DFT results

When ZrTiNi2Au2Al2 in #156 is calculated with PET-OMat-S (machine-learned potential), the min. optical phonon freq. at Γ (imag. as negative) is 75.98 cm⁻¹.
When W2TiVO8 in #65 is calculated with PET-OMat-S (machine-learned potential) (remark: not the ground state; doubtful: it relaxed to a cell whose proportions differ from the given one's by over 8%), the bulk modulus K is 196 GPa.
When Sc2C3N6 in #167 (at 10 GPa) is calculated with HSE06, the relative volume change is -12.15 %.
When Cs2AuBi in #63 is calculated with PBEsol, the calculated band-gap energy is 0.90 eV.
We ran LAK on Sc2SbTe in #166 and found that its N(E) within ~0.2 eV of EF is 0.507 states/eV per atom and its mean magnitude of the group velocity on the Fermi surface is 4.966 10⁵ m/s.
When C13H10N4O5 in #5 is calculated with rVV10, the atomic volume is 9.6 Å3/atom. In experiments on it, the volume is 9.89 Å³/atom (120 K, diffraction).
When HfPdSi in #62 is calculated with PET-MAD-S 1.6 (machine-learned potential), the E_f is -0.98 eV per atom.
When Cd2GeSe4 in #40 is calculated with PET-OMAD-S (machine-learned potential), the atomic volume is 26.8 Å3/atom.
We ran rev-vdW-DF2 on CdCuMg2O4 in #25 and found that its N(E) within ~0.2 eV of EF is 0.215 states/eV per atom, its spin polarisation near the Fermi level is 29.13 % and its maximum local spin moment is 0.351 μB.
We ran PBEsol on PbSnTe2 in P-1 (P-1 order) and found that its E − E(C2/m ordering) is 0.911 meV per atom.
When CaAu5Pb2 in #71 is calculated with LDA (remark: doubtful: it includes the strain energy of another functional's geometry), the E_f is -0.25 eV per atom.
When Mn5Ru in P-62m is calculated with r2SCAN, the mass density is 9.462 g cm⁻³, the mean NN distance is 2.470 Å, the unit-cell edge length a is 4.356 Å, the cell length c is 4.013 Å and the Ru-site bond length averaged over the 12 nearest neighbours is 2.510 Å.
When YPd in #63 is calculated with AM05, the N(E) within ~0.2 eV of EF is 0.664 states/eV per atom and the mean magnitude of the group velocity on the Fermi surface is 4.806 10⁵ m/s.
We ran HSE12s on ScAl3C3 in P63/mmc and found that its electron band mass is 0.36 m0.
We ran SOGGA on Ru3AgCu4 in #8 (on the lattice of Co3AgCu4) and found that its calculated band-gap energy is 0.00 eV.
When rhombohedral Cr2Se3 (-3% biaxial strain in the (0001) plane, other dimensions held) is calculated with PBEsol, the net magnetization is 1.18 μB per atom.